Calculated properties

Ta₂V₃CN₄ in P3m1, (101̄0)-plane biaxial strain: +1.2%
functional: PET-OMat-S (machine-learned potential)
cell volume per atom: 9.9 Å3/atom

LiAuS in P63/mmc
functional: BLYP
cell volume per atom: 20.4 Å3/atom
experiment: LiAuS (Fddd): volume = 18.69 Å³/atom (153 K, diffraction)

W₂SSe₃ in C2/m
functional: rev-vdW-DF2
cell volume per atom: 20.0 Å3/atom

TiC in P6₃mc
functional: DFT-r2SCAN
cell volume per atom: 11.9 Å3/atom
experiment: TiC (Fm-3m): volume = 10.13 Å³/atom (diffraction)

Ag2Se in Cmce
functional: DFT-PBEsol
cell volume per atom: 19.5 Å3/atom
experiment: Ag2Se (P212121): volume = 19.86 Å³/atom (290 K, diffraction)

K₂TeCl₃I₃ in R3m
functional: DFT-PBEsol
cell volume per atom: 37.3 Å3/atom

TiSnS₄ in P3̄m1
functional: DFT (LDA)
cell volume per atom: 19.7 Å3/atom

AuBiSe₂ in P3m1, under 2 GPa
functional: DFT-PBE
cell volume per atom: 29.3 Å3/atom

B2 AlRh in Pm-3m
functional: DFT-PBEsol
cell volume per atom: 13.1 Å3/atom

La₄Mn₃RuSi₄ in Pmm2
functional: MACE-MPA-0 (machine-learned potential)
cell volume per atom: 21.2 Å3/atom

ScAgC₂ in P4/nmm
functional: PET-OMat-S (machine-learned potential)
cell volume per atom: 12.9 Å3/atom

cubic BiAlO₃, under 6 GPa
functional: PET-MAD-S 1.6 (machine-learned potential)
cell volume per atom: 10.3 Å3/atom

In₄Al₃P₃As₄ in R3m, (0001)-plane biaxial strain: -1%
functional: GFN1-xTB (tight binding)
cell volume per atom: 24.2 Å3/atom

A15 Mo₃Si in Pm3̄n
functional: LAK
cell volume per atom: 15.1 Å3/atom
experiment: volume = 14.58 Å³/atom (diffraction)

Cs₂LiInCl₆ in P4/mmm, (001)-plane biaxial strain: +1.6%
functional: DFT-PBE
cell volume per atom: 31.0 Å3/atom
experiment: unstrained Cs2LiInCl6 (R-3m): volume = 28.02 Å³/atom (diffraction)

TaHfC₂ in R3̄m
functional: DFT-PBEsol
cell volume per atom: 11.6 Å3/atom